Within PBEsol, hcp Co (space group P63/mmc) (at 5 GPa) (remark: without LO-TO splitting) is found to have a highest zone-center phonon frequency of 284 cm⁻¹.

Within SevenNet-l3i5+D3(BJ) (machine-learned potential), monoclinic ordered Hf0.5Ti0.5F4 (space group No. 3) (remark: without LO-TO splitting) is found to have a highest zone-center phonon frequency of 756 cm⁻¹.

Within r2SCAN+D3(BJ), cubic ZnRbF3 (+1.5% (111) biaxial strain) (remark: without LO-TO splitting) is found to have a highest zone-center phonon frequency of 370 cm⁻¹.

Within r²SCAN, B2 MgLa (space group No. 221) (remark: without LO-TO splitting) is found to have a highest zone-center phonon frequency of 201 cm⁻¹.

tetragonal GaInPAs (space group No. 115) (+1.5% (001) biaxial strain) was studied in GFN1-xTB (tight binding) (remark: without LO-TO splitting), where its highest zone-center phonon frequency equals 343 cm⁻¹.

Within MACE-MPA-0 (machine-learned potential), tetragonal TiScLa2O6 (space group No. 123) (remark: without LO-TO splitting) is found to have a highest zone-center phonon frequency of 673 cm⁻¹.

Within SevenNet-0 (machine-learned potential), tetragonal MgCuRbF4 (space group No. 123) (remark: without LO-TO splitting) is found to have a highest zone-center phonon frequency of 519 cm⁻¹.

Cd5Hg2S7 (space group R3m) was studied in Stillinger-Weber (force field) (remark: without LO-TO splitting), where its highest zone-center phonon frequency equals 380 cm⁻¹.

cubic ordered In0.5Al0.5Bi (space group No. 216) was studied in MACE-MPA-0+D3(BJ) (machine-learned potential) (remark: without LO-TO splitting), where its highest zone-center phonon frequency equals 253 cm⁻¹.

Within MACE-MPA-0 (machine-learned potential), hexagonal MoN (space group No. 194) ((0001) in-plane biaxial strain of +2%, no out-of-plane cell relaxation) (remark: without LO-TO splitting) is found to have a highest zone-center phonon frequency of 586 cm⁻¹.

trigonal V3Hf3C4 (space group No. 156) was studied in MACE-MPA-0 (machine-learned potential) (remark: without LO-TO splitting), where its highest zone-center phonon frequency equals 588 cm⁻¹.

Experiment gives CoSi (B20 cubic, P213) a highest zone-centre phonon of 423.4 cm⁻¹ (single crystal, 40 K, inelastic neutron scattering). Within PBEsol, CsCl-type CoSi (space group No. 221) (remark: without LO-TO splitting) is found to have a highest zone-center phonon frequency of 283 cm⁻¹.

Within SevenNet-0 (machine-learned potential), trigonal CaSr2O3 (space group No. 164) (-2.4% (0001) biaxial strain) (remark: without LO-TO splitting) is found to have a highest zone-center phonon frequency of 439 cm⁻¹.

monoclinic AlGaCu2O4 (space group No. 10) was studied in SevenNet-l3i5+D3(BJ) (machine-learned potential) (remark: without LO-TO splitting), where its highest zone-center phonon frequency equals 744 cm⁻¹.

HgO (space group P3221) was studied in PBE+D3(BJ) (remark: without LO-TO splitting), where its highest zone-center phonon frequency equals 552 cm⁻¹.

Within PET-OMat-S (machine-learned potential), monoclinic LiBSe2 (space group No. 8) (remark: without LO-TO splitting) is found to have a highest zone-center phonon frequency of 811 cm⁻¹.

Within PET-MAD-S 1.6+D3(BJ) (machine-learned potential), orthorhombic Au2Rb2I3Cl3 (space group No. 42) (remark: without LO-TO splitting) is found to have a highest zone-center phonon frequency of 336 cm⁻¹.

Zr3Te2S (space group R32) (+1.6% biaxial strain in the (0001) plane) was studied in PET-OMat-S (machine-learned potential) (remark: without LO-TO splitting), where its highest zone-center phonon frequency equals 236 cm⁻¹.

rhombohedral TaLi2PO6 (space group No. 148) was studied in MACE-MPA-0+D3(BJ) (machine-learned potential) (remark: without LO-TO splitting), where its highest zone-center phonon frequency equals 878 cm⁻¹.

orthorhombic In2FeLa (space group No. 65) was studied in MACE-MPA-0 (machine-learned potential) (remark: without LO-TO splitting), where its highest zone-center phonon frequency equals 227 cm⁻¹.

tetragonal ordered Mg0.5Zn0.5O (space group No. 123) (-2.25% (100) biaxial strain) was studied in PBE (remark: without LO-TO splitting), where its highest zone-center phonon frequency equals 528 cm⁻¹.

rhombohedral FeRuBi2O6 (space group No. 146) was studied in SevenNet-l3i5 (machine-learned potential) (remark: without LO-TO splitting), where its highest zone-center phonon frequency equals 529 cm⁻¹.

Within PBE, a sheet of Ta2Se3S (remark: without LO-TO splitting) is found to have a highest zone-center phonon frequency of 342 cm⁻¹.

trigonal CV2 (space group No. 164) (+2.25% (0001) biaxial strain) was studied in r²SCAN (remark: without LO-TO splitting), where its highest zone-center phonon frequency equals 652 cm⁻¹.

In2AlP2As (space group P3m1) was studied in PBE (remark: without LO-TO splitting), where its highest zone-center phonon frequency equals 363 cm⁻¹.

In experiments on MgSiO3 (R-3), the highest zone-centre phonon is 802 cm⁻¹ (powder, 293 K, Raman spectroscopy). rhombohedral MgSiO3 (space group No. 155) was studied in rigid-ion Morse (force field) (remark: without LO-TO splitting), where its highest zone-center phonon frequency equals 914 cm⁻¹.

Within PET-OMat-S (machine-learned potential), SrZrC4 (space group C2/m) (remark: without LO-TO splitting) is found to have a highest zone-center phonon frequency of 1624 cm⁻¹.

In experiments on Ge0.25Si0.75 (diamond-type random alloy, Fd-3m), the highest zone-centre phonon is 502 cm⁻¹ (film, 300 K, Raman scattering). orthorhombic ordered Ge0.25Si0.75 (space group No. 31) (-0.75% (001) biaxial strain) was studied in MACE-MPA-0 (machine-learned potential) (remark: without LO-TO splitting), where its highest zone-center phonon frequency equals 413 cm⁻¹.

Within r2SCAN+D3(BJ), Y3Sc4InN8 (space group Pmmm) (remark: without LO-TO splitting) is found to have a highest zone-center phonon frequency of 677 cm⁻¹.

Experiment gives MgTe (phase not stated) a zone-centre TO phonon of 235 cm⁻¹ (300 K, Raman spectroscopy). Within PBE, cubic MgTe (space group No. 216) (remark: without LO-TO splitting) is found to have a highest zone-center phonon frequency of 248 cm⁻¹.

hcp Cu (+1.2% (11-20) biaxial strain) was studied in PBEsol (remark: without LO-TO splitting), where its highest zone-center phonon frequency equals 246 cm⁻¹.

In the lab, unstrained Mg (hcp, P63/mmc) shows a highest zone-centre phonon of 7.23 THz, or 241 cm⁻¹ (290 K, Γ3+ mode, from force-constant fit to measured phonon data). Within MEAM (force field), hcp Mg (space group No. 194) (-1.5% (10-10) biaxial strain) (remark: without LO-TO splitting) is found to have a highest zone-center phonon frequency of 261 cm⁻¹.